Calculated properties

| Crystal | Symmetry | System | Theory | Remark | Volume [Å³/atom] | observed |
|---|---|---|---|---|---|---|
| Sn2CdMgO4 | Pm | at 12 GPa | MACE-MPA-0+D3(BJ) (machine-learned potential) | - | 14 | - |
| AlGaBN3 | Cm | - | LDA | - | 12 | - |
| fcc W | - | - | EAM (force field) | - | 14 | W (Im-3m): volume 15.85 Å³/atom (diffraction) |
| Rh9Mo | P-6m2 | - | r2SCAN | - | 14 | - |
| La2IrAuSi2 | Imm2 | +3% uniaxial strain along [100] | PET-OMAD-S (machine-learned potential) | - | 22 | - |
| Sn2In2Au | C2/c | +2.4% uniaxial strain along [001] | PET-OMat-S (machine-learned potential) | - | 26 | - |
| Zr2Hf3C5 | R-3m | +1% uniaxial strain along [0001] | PET-OMat-S (machine-learned potential) | - | 13 | - |
| PbRuBa2O6 | P4/mmm | - | SevenNet-0 (machine-learned potential) | - | 15 | - |
| ZrCl4 | P2/c | - | PBE+D3(BJ) | doubtful | 28 | volume 27.82 Å³/atom (diffraction) |
| WTaCN | R3m | - | PBEsol | - | 11 | - |
| AlInO3 | C2/m | - | PBE | - | 11 | - |
| In4P3As | Cm | - | SevenNet-0 (machine-learned potential) | - | 27 | - |
| CuAu-ordered AlGaAs2 | P-4m2 | - | PET-OMAD-S (machine-learned potential) | - | 23 | - |
| ferroelectric orthorhombic HfO2 | - | -0.8% uniaxial strain along [010] | rev-vdW-DF2 | - | 11 | unstrained HfO2 (P21/c): volume 11.53 Å³/atom (diffraction) |
| MgCNi3 | Pm-3m | at 6 GPa | PBEsol | - | 10 | - |
| TaSi3C4 | Cm | - | GFN1-xTB (tight binding) | - | 11 | - |
| PtH4 | I41md | +1% biaxial strain in the (001) plane | PBEsol | - | 8 | - |
| ZnPbSe2 | R-3m | -3.6% biaxial strain in the (0001) plane | PBEsol | - | 22 | - |
| Ge2Si9C | P3m1 | +0.8% biaxial strain in the (0001) plane | GFN1-xTB (tight binding) | - | 21 | - |
| GaScO3 | R32 | - | PBEsol | - | 11 | - |
| NiCo2RuSi8 | C2/m | - | SevenNet-0 (machine-learned potential) | - | 14 | - |
| Nb | - | - | r2SCAN+rVV10 | - | 18 | volume 18.56 Å³/atom (diffraction) |
| Ge3Si3N8 | P-6 | - | PET-OMat-S (machine-learned potential) | - | 12 | - |
| Sn2CuAu | P-3m1 | - | PET-MAD-S 1.6 (machine-learned potential) | - | 21 | - |
| GeBiSbTe4 | C2/m | +1% biaxial strain in the (010) plane | PBEsol | - | 30 | - |
| GdY | R-3m | - | PBE | not the ground state | 32 | - |
| PbTiO3 | Pm-3m | - | PET-OMAD-S (machine-learned potential) | - | 12 | PbTiO3 (P4mm): volume 12.68 Å³/atom (298 K, diffraction) |
| GeSi2O6 | C2 | +2% biaxial strain in the (001) plane | PBEsol | - | 13 | - |
| FeI2 | P-3m1 | - | rev-vdW-DF2 | - | 30 | - |
| Ti2SrBaO6 | R3m | - | SevenNet-l3i5+D3(BJ) (machine-learned potential) | - | 13 | - |
| Hg2Mg2Se3Te | Cm | - | PET-MAD-S 1.6 (machine-learned potential) | - | 30 | - |
| Al3InP2As2 | R3m | - | PET-MAD-S 1.6 (machine-learned potential) | - | 23 | - |